According to DFT (LDA), epsilon-dititanium nitride (+1.5% shear strain between [110] and [001]) has an electronic density of states near the Fermi level (within about 0.2 eV) of 0.470 states/eV per atom, an E(ε) − E(0) of 1.272 meV/atom and a shearing stress of 2.309 GPa.

According to DFT-r2SCAN, Rh4VMn3 in Im-3m, no. 229 has an atomic volume of 13.9 Å³/atom.

At the DFT-PBEsol level, Ba3CaTe4 in P4/mmm shows an atomic volume of 39.5 Å³/atom.

According to DFT-r2SCAN, LaAlO3 in P21/m has a Debye temperature Θ_D from the average sound velocity of 477.4 K.

According to DFT-PBEsol, Na3BrI2 in Cm, no. 8 (Imm2 order) has a lattice constant a of 8.365 Å, a b of 14.65 Å, a cell length c of 4.862 Å, a mass per unit volume of 2.756 g/cm³ and an average nearest-neighbor distance ⟨d_NN⟩ of 2.901 Å.

According to DFT-r2SCAN, Al2Co2RhRuTi2 in P-4m2, no. 115 has an electronic density of states near the Fermi level (within about 0.2 eV) of 0.262 states/eV per atom, an electron spin polarization in an energy window around E_F of 98.81 % and a largest local magnetic moment (spin contribution) of 0.982 Bohr magnetons.

According to DFT-r2SCAN, ordered HfSi0.5Ge0.5 in Pmmm, no. 47 has an electronic density of states near the Fermi level (within about 0.2 eV) of 0.387 states/eV per atom and a Fermi-surface average of v_F of 5.314 10⁵ m/s.

At the DFT-HSE06 level, Ni2V2O7 (nickel(II) pyrovanadate) in C2/c, no. 15 (remark: not the ground state) shows a largest local magnetic moment (spin contribution) of 1.732 Bohr magnetons.

According to optPBE-vdW, Ni4PdCo2Fe in P-4m2, no. 115 has an electronic density of states near the Fermi level (within about 0.2 eV) of 1.139 states/eV per atom, an electron spin polarization in an energy window around E_F of -68.27 % and a largest local magnetic moment (spin contribution) of 2.634 Bohr magnetons.

At the DFT-HSE06 level, Cu2KPSe4 in I222, no. 23 shows a calculated band-gap energy of 1.70 eV.

According to DFT (LDA), YBrClI in P-1, no. 2 (remark: doubtful) has a reciprocal of the direction-averaged inverse hole effective mass of 3.293 m0.

According to PET-MAD-S 1.6 (machine-learned potential), RbCsBr2F4 in R-3m, no. 166 has an atomic volume of 22.3 Å³/atom.

According to DFT-r2SCAN, Ga5InBN7 in R3m, no. 160 has a CBM effective mass of 0.18 m0.

At the MS2 level, HfGeO4 (hafnium germanate) in Cmmm, no. 65 (remark: doubtful: it includes the strain energy of another functional's geometry) shows a ΔH_f of -2.53 eV atom⁻¹.

According to rev-vdW-DF2, AsSb5 in Cm, no. 8 has an atomic volume of 30.9 Å³/atom.

At the DFT-PBEsol level, In4NAs3 in Pmm2, no. 25 (+1.5% biaxial strain in the (001) plane, other dimensions held) shows an electronic density of states near the Fermi level (within about 0.2 eV) of 0.049 states/eV per atom, an E(ε) − E(0) of 4.507 meV/atom and an average of the two in-plane principal stresses (tension taken as positive) of 2.017 GPa.

At the DFT-HSE06 level, In6PBi2Sb3 in Cm, no. 8 (+1% uniaxial strain along [001]) shows an electronic density of states near the Fermi level (within about 0.4 eV) of 0.055 states/eV per atom.

At the DFT-HSE06 level, Zn4ScHf in P63mc, no. 186 shows a ΔH_f of -0.24 eV atom⁻¹.

At the mBJ level, TaLaMg2O6 in R-3, no. 148 (remark: doubtful) shows a CBM effective mass of 3.81 m0.

At the DFT-HSE06 level, Zn4FeSc2Ge2 in I4/mmm, no. 139 (spins alternating (101) planes) shows a calculated band-gap energy of 0.00 eV.

According to DFT-r2SCAN, TiW3Zr2C6 in P4mm, no. 99 (+2% biaxial strain in the (100) plane, other dimensions held) has an electronic density of states near the Fermi level (within about 0.4 eV) of 0.372 states/eV per atom, an E(ε) − E(0) of 18.10 meV/atom and an average of the two in-plane principal stresses (tension taken as positive) of 12.76 GPa.

At the MACE-MPA-0 (machine-learned potential) level, CaCu2GeS2Se2 in C2, no. 5 shows an atomic volume of 22.4 Å³/atom.

According to PBEsol+DMFT, PtCr in Pmma, no. 51 (on the lattice of VPt) has a largest paramagnetic-state d-shell local moment at long times of 1.765 Bohr magnetons, a largest equal-time local magnetic moment of any d shell of 2.738 Bohr magnetons and a m*/m_band of 2.866.

Experiment gives unstrained GaCd2AgSe4 (Pmn21) a band gap of 1.7 eV (293 K, optical absorption edge). According to DFT-HSE06, GaCd2AgSe4 in Cm, no. 8 (-1% biaxial strain in the (010) plane) has a calculated smallest valence-to-conduction band gap at the same k-point of 0.701 eV.